| Compound | Symmetry | experiment | Theory | Volume [Å³/atom] |
|---|---|---|---|---|
| C<sub>9</sub>H<sub>14</sub>Br<sub>4</sub> | P-1 | - | r2SCAN+rVV10 | 11 |
| zirconium iron germanide (Zr<sub>4</sub>Fe<sub>4</sub>Ge<sub>7</sub>) | I4/mmm | - | r2SCAN | 16 |
| H6K2MnRb | Fm-3m | - | r2SCAN | 16 |
| Mg<sub>6</sub>Ni<sub>5</sub>Rh intermetallic | Cmmm | - | r2SCAN | 14 |
| TlNiSO<sub>4</sub> | P2<sub>1</sub>/m | - | r2SCAN+U | 16 |
| Au2CeIn4 | Pnma | volume = 22.78 Å³/atom (293 K, diffraction) | r2SCAN | 23 |
| CaPt4Ga2 | P42/mnm | - | r2SCAN | 17 |
| lead cadmium platinum oxide (Pb<sub>2</sub>CdPtO<sub>6</sub>) | Cmmm | - | r2SCAN | 14 |
| FeGeOSe | Pca21 | - | r2SCAN+rVV10 | 18 |
| Cs2SrEuSb2 | P-4m2 | - | r2SCAN+rVV10 | 46 |
| lanthanum cobalt bromide (La<sub>2</sub>Co<sub>2</sub>Br) | P-6m2 | - | r2SCAN | 25 |
| LaMoBO6 | P21 | volume = 12.79 Å³/atom (293 K, diffraction) | r2SCAN | 13 |